Calculated properties

VW2N3 (P-62c, no. 190) / SCAN+rVV10 / density of states within about 0.4 eV of the Fermi energy 0.517 states/eV per atom
SnTiSe2Te2 (P3m1, no. 156) / HSE06+D3(BJ) / E_form -0.62 eV per atom
D022 TaPd3 (I4/mmm, no. 139) / r²SCAN / average volume per atom 15.2 Å3/atom [observed: volume 15.01 Å³/atom (diffraction)]
MgAg2GeSe4 (I-4, no. 82) / PET-MAD-S 1.6 (machine-learned potential) / average volume per atom 25.8 Å3/atom
LaRhP (P-6m2, no. 187) / PET-OMAD-S (machine-learned potential) / elastic tensor component C44 33.85 GPa / ν_VRH 0.402 / longitudinal sound velocity v_l (polycrystalline) 4.356 km s⁻¹ / transverse wave speed c_T in a polycrystalline solid 1.761 km s⁻¹ / Debye temperature from elastic constants 218.8 K
Ba3Bi2O8 (R-3m) / r²SCAN / m_e* 0.37 m₀
MnPtAg (I4mm) / GGA-PBEsol (remark: without LO-TO splitting) / highest optical phonon frequency at Γ 213 cm-1
BaAlSiF (P4/nmm, no. 129) / HSE (remark: without LO-TO splitting) / highest optical phonon frequency at Γ 401 cm-1
ordered In0.875Al0.125Sb (F-43m, no. 216) / r²SCAN / E_form -0.24 eV per atom
YMoO4 (C2/c) / HSE / magnetic moment 0.17 μ_B/atom
L12 Fe3Ga, (001) plane strained biaxially by +2% / HSE / average volume per atom 12.7 Å3/atom [observed: unstrained Fe3Ga (Pm-3m): volume 12.67 Å³/atom (diffraction)]
KCuS (Pnma) / HSE / Debye temperature from elastic constants 169.2 K
Zn2HgSbI3 (Pm, no. 6) / HSE / average volume per atom 38.9 Å3/atom
In7As2Sb5 (R3m) / GGA-PBEsol / frequency of the lowest Γ-point optical mode (negative values denote imaginary frequencies) 20.36 cm-1
ZrS (zirconium monosulfide) (P4/nmm, no. 129) / r²SCAN / average volume per atom 18.0 Å3/atom [observed: volume 19.88 Å³/atom (diffraction)]
Fr2CuAgSO3 (Cm) / GGA-PBEsol / maximum phonon frequency at Γ (simulation cell) 602.1 cm-1
NaCdBi (F-43m, no. 216) / GGA-PBEsol / frequency of the lowest Γ-point optical mode (negative values denote imaginary frequencies) 94.93 cm-1
TaS2H (R3m, no. 160) / r²SCAN+D3(BJ) / average volume per atom 15.0 Å3/atom
Ga3P2Sb (I-4m2), +0.8% biaxial strain in the (001) plane / GGA-PBEsol (remark: without LO-TO splitting) / highest optical phonon frequency at Γ 339 cm-1 [observed: Ga3P2Sb (alloy, F-43m): highest zone-centre phonon 335 cm⁻¹ (film, Raman scattering)]
ScAgCr2O8 (I-4m2, no. 119), P = 2.5 GPa / M06 / computed lowest direct bandgap 2.727 eV
WZrS2Se2 (P3m1, no. 156) / rVV10 / E_form -0.93 eV per atom
MgSc2ZrN4 (I-42m, no. 121) / r²SCAN / E_form -1.64 eV per atom
MgV2Rh3 (P4/mmm, no. 123) / HISS / average volume per atom 13.9 Å3/atom
PbCd4Se5 (I-4, no. 82) / r²SCAN / average volume per atom 30.8 Å3/atom